First-principles data

| crystal | space group | system | theory | remark | result | expt. |
|---|---|---|---|---|---|---|
| AlB3N4 | R3m, #160 | - | PBE+D3 | - | me* 0.46 m_0 | - |
| KSbCrO3 | Imm2, #44 | - | HSE06 hybrid DFT | - | maximum spin magnetic moment on a single atom 2.535 Bohr magnetons | - |
| TaPtS4 | P2/m, #10 | - | PBE+D3(BJ) | - | mean atomic volume 19 Å3/atom | - |
| Sc2GeSiO7 | Cm, #8 | +2.4% biaxial strain in the (010) plane, other dimensions held | GGA-PBEsol | - | harmonic mean of the directional hole effective masses 2.463 m_0 | - |
| hcp cobalt metal | - | +0.8% biaxial strain in the (0001) plane | PW91 | - | mean atomic volume 11 Å3/atom | unstrained Co (P63/mmc): volume 11.08 Å³/atom (diffraction) |
| cadmium(II) telluride (CdTe) | - | +0.5% uniaxial strain along [111] | GGA-PBE | - | computed band gap 0.6 eV | unstrained CdTe (zincblende, F-43m): band gap 1.56 eV (300 K) |
| hcp iridium | P63/mmc, #194 | at 10 GPa | WC | doubtful | average vF 5.480 10⁵ m/s | - |
| GaAlPAs | R3m | - | GGA-PBEsol | - | computed band gap 1.2 eV | - |
| Li6VMn2F18 | P321, #150 | - | r2SCAN meta-GGA | - | maximum spin magnetic moment on a single atom 2.820 Bohr magnetons | - |
| LaMnZn2 | P4/mmm, #123 | no spin | GGA-PBEsol | - | electronic DOS in a window of about ±0.4 eV centered on the Fermi energy 1.513 states/eV per atom; ΔE vs. FM start 810.1 meV per Mn atom | - |
| HfZrMo4N6 | P3m1 | -0.8% biaxial strain in the (0001) plane | PET-OMat-S (machine-learned potential) | - | E(ε) − E(0) 1.903 meV/atom; average in-plane stress (tensile positive) -3.651 GPa | - |
| Nb6WC2P5 | P3m1 | - | GGA-PBEsol | - | mass density 7.745 g/cm^3; nearest-neighbor distance averaged over all atoms 2.402 Å; cell length a 3.175 Å; c 22.59 Å; mean P-site bond distance (CN = 6) 2.502 Å | - |
| Mn2FeNi3 | Pmmm, #47 | - | MEAM (force field) | - | mean atomic volume 12 Å3/atom | - |
| D03 Fe3Ga | - | on the lattice of Fe3Al | GGA-PBE | - | nearest-neighbor distance averaged over all atoms 2.485 Å; mean Ga-site bond distance (CN = 8) 2.485 Å | - |
| LaAlO3 | Imma | +3.6% biaxial strain in the (001) plane, other dimensions held | HSE06@PBE | - | computed band gap 5.5 eV | unstrained LaAlO3 (R-3c): band gap 5.6 eV (single crystal, optical measurement) |
| GaTa | Cmmm, #65 | - | GGA-PBE | - | cell length a 3.584 Å; b lattice parameter 4.424 Å; c 4.228 Å; mass density 12.42 g/cm^3; nearest-neighbor distance averaged over all atoms 2.772 Å | - |